First-principles data

| compound | symmetry | case | theory | remark | result | experimental value |
|---|---|---|---|---|---|---|
| Hf₂TaTiV₄Ge₄ | Amm2 | - | DFT-PBEsol | - | calculated bandgap 0.00 eV | - |
| AuCu5Sn6 | R-3 | As substituting for Sn, 1 in 12 | N12 | - | density of states N(E) averaged over approximately EF ± 0.4 eV 0.350 states/eV per atom | - |
| ordered Mg₀.₅Cd₀.₅S₀.₂₅Te₀.₇₅ | Pm | Cl incorporated on the S sublattice, 1/4 substitution | mTASK | - | calculated maximum bandgap in the neighbourhood of the Fermi energy 2.655 eV; calculated electronic gap between occupied and empty levels 0.000 eV | - |
| Mg₅LaAg₄ | P4/mmm | - | DFT-r2SCAN | - | mean atomic volume 20.4 Å^3/atom | - |
| ZrTiSnS₆ | P3m1 | Sc incorporated on the Ti sublattice, 1/4 substitution | HSE03 | doubtful | calculated maximum bandgap in the neighbourhood of the Fermi energy 0.947 eV; net spin magnetization integrated over the cell 0.500 μB; largest local spin magnetic moment μ_spin 0.072 μB | - |
| Ca₅Pd₄Ag | P4/mmm | (110) face, 9.9-Å-thick slab | DFT-HSE06 | - | density of states N(E) averaged over approximately EF ± 0.2 eV 0.310 states/eV per atom | - |
| vacancy-ordered double perovskite rubidium hexachlorostannate(IV) | - | - | PET-OMat-S+D3(BJ) (machine-learned potential) | - | mean atomic volume 29.1 Å^3/atom | volume 28.94 Å³/atom (diffraction) |
| Mg₂ScSbO₆ | R3 | - | DD-RSH-CAM | - | calculated maximum bandgap in the neighbourhood of the Fermi energy 7.381 eV; calculated electronic gap between occupied and empty levels 7.381 eV | - |
| RhCu₅Al₆ | Cmmm | - | DFT-PBEsol | - | incompressibility 146 GPa | - |
| yttrium orthotantalate | Pmn2₁ | (100) face, 7.1-Å-thick slab | r2SCAN+rVV10 | - | valence band maximum below the vacuum level 5.82 eV | - |
| GaBAl₃N₅ | Cm | - | DFT-PBEsol | - | εs 21.1 | - |
| Zr₅RuCo₄ | P4/mmm | - | MACE-MPA-0 (machine-learned potential) | without LO-TO splitting | highest Γ-point phonon frequency 211 cm-1 | - |
| LaRuNiGa2 | P4/nmm | (100) surface, 4.3 Å film | DFT-r2SCAN | - | work function 3.04 eV | - |
| Hf2Ga2Al | Fdd2 | - | DFT-PBEsol | - | mean atomic volume 17.2 Å^3/atom | - |
| CsLaTe₂ | R3̄m | (112̄0) face, 9.4-Å-thick slab | DFT-PBEsol | - | CBM depth below vacuum 2.59 eV | - |
| NiCu7 | P2/m | neutral Cu vacancy (site 2 of 5), 32-atom cell | vdW-DF-C09 | - | density of states N(E) averaged over approximately EF ± 0.4 eV 0.456 states/eV per atom | - |